First-principles data

Compound & Symmetry & Case & Method & Remark & Result & experimental value \\
\hline
Mg$_{3}$Hg$_{3}$Zn$_{2}$Se$_{8}$ & Cmm2 & in the unit cell of Cd$_{3}$Hg$_{3}$Zn$_{2}$Se$_{8}$ & HSE & - & theoretical bandgap 1.49 eV & - \\
Ti$_{2}$NbN$_{3}$ & Immm & - & r²SCAN & - & lattice parameter along the a axis 3.028 angstrom; lattice constant b 4.303 angstrom; c 9.157 angstrom; density 6.420 g/cm3; average nearest-neighbour interatomic distance 2.122 angstrom; smallest first-neighbour distance of niobium 2.152 angstrom & - \\
ordered In$_{0.75}$Ga$_{0.25}$Sb & R3m & uniaxially strained by +1.5% along [0001] & GGA-PBE & - & energy relative to the unstrained structure 1.485 meV per atom; uniaxial stress (+ tensile, − compressive) 0.942 GPa & - \\
AlB$_{3}$N$_{4}$ & P$\bar{6}$m2 & external pressure of 6 GPa & GFN1-xTB (tight binding) & - & V/N 9.5 A^3/atom & - \\
ordered Ge$_{0.5}$Sn$_{0.5}$Se & Pma2 & - & rev-vdW-DF2 & - & V/N 26.0 A^3/atom & - \\
NbSn$_{3}$S$_{8}$ & P$\bar{6}$m2 & - & PBE+D3(BJ) & doubtful & electronic DOS in a window of about ±0.4 eV centered on the Fermi energy 0.304 states/eV per atom & - \\
PdNiSi$_{2}$ & Pmn2$_{1}$ & - & MACE-MPA-0 (machine-learned potential) & without LO-TO splitting & ω$_{max}$(Γ) 380 cm⁻¹ & - \\
TaRuIrCo & Pmmm & - & DFT-LDA & - & electronic DOS in a window of about ±0.2 eV centered on the Fermi energy 0.868 states/eV per atom; mean Fermi velocity ⟨v$_{F}$⟩ 3.902 10⁵ m/s & - \\
Zr$_{4}$Ti$_{2}$NbMoSi$_{8}$ & Cm & uniaxially strained by -2.4% along [010] & GGA-PBE & - & V/N 16.2 A^3/atom & - \\
AuAgSn$_{8}$ & C222 & biaxially strained by -1.5% in the (001) plane & GGA-PBE & doubtful & electronic DOS in a window of about ±0.2 eV centered on the Fermi energy 0.422 states/eV per atom & - \\
MoSTe & R3m & external pressure of 2 GPa & rev-vdW-DF2 & - & V/N 20.9 A^3/atom & - \\
SnZrO$_{3}$ & Pm$\bar{3}$m & Pmmm prior to relaxation & SevenNet-l3i5 (machine-learned potential) & - & structural energy difference relative to the Pm$\bar{3}$m form 0.00 meV per atom & - \\
caesium hexafluorobromate & R$\bar{3}$ & - & GGA-PBE & - & theoretical bandgap 4.08 eV & - \\
lead(II) bromide & Cmce & biaxially strained by +1% in the (001) plane & HSE & - & theoretical minimum direct energy gap 3.463 eV & unstrained PbBr2 (Pnma): band gap = 4.23 eV (from exciton spectrum) \\
CoNi3Si8 & Cmmm & +2.25% shear strain between [100] and [001] & GGA-PBEsol & - & average nearest-neighbour interatomic distance 2.301 angstrom; smallest first-neighbour distance of silicon 2.287 angstrom; maximum first-shell bond length around silicon 2.691 angstrom & - \\
rutile germania & - & - & WC & - & theoretical bandgap 0.89 eV & band gap = 4.68 eV (rutile) \\
In$_{2}$GaAlO$_{6}$ & P$\bar{6}$m2 & -2.25% (0001) biaxial strain, out-of-plane dimension fixed & HSE06@PBE & - & theoretical bandgap 3.88 eV & - \\
vanadium(III) oxide & Pnma & - & GGA-PBE & - & magnetic moment per atom 0.63 μB per atom & - \\
cuprous bromide & P6$_{3}$mc & in the unit cell of CuCl & AM05 & without LO-TO splitting & ω$_{max}$(Γ) 250 cm⁻¹ & unstrained CuBr (F-43m): highest zone-centre phonon = 135 cm⁻¹ (77 K, inelastic neutron scattering) \\
CrWVO$_{6}$ & P$\bar{4}$2$_{1}$m & +2.4% (001) biaxial strain, out-of-plane dimension fixed & GGA-PBEsol & - & electronic DOS in a window of about ±0.4 eV centered on the Fermi energy 0.364 states/eV per atom; spin polarisation in the vicinity of the Fermi level 52.15 %; largest local spin magnetic moment μ$_{spin}$ 2.757 Bohr magnetons; energy relative to the unstrained structure 17.52 meV per atom; mean in-plane stress σ$_{∥}$ (positive = tensile) 11.30 GPa & - \\
B20 iron monosilicide & - & - & PET-OMat-S (machine-learned potential) & - & min. optical phonon freq. at Γ (imag. as negative) 207.9 cm⁻¹ & - \\
VAsBr & Cmmm & external pressure of 3 GPa & r²SCAN & - & magnetic moment per atom 0.09 μB per atom & - \\
Ce$_{2}$ZrO$_{6}$ & Immm & +1.5% (100) biaxial strain, out-of-plane dimension fixed & GGA-PBE & - & theoretical bandgap 1.84 eV & - \\
NaBaCeAsO6 & F-43m & biaxially strained by -4.5% in the (001) plane & GGA-PBEsol & - & V/N 12.6 A^3/atom & - \\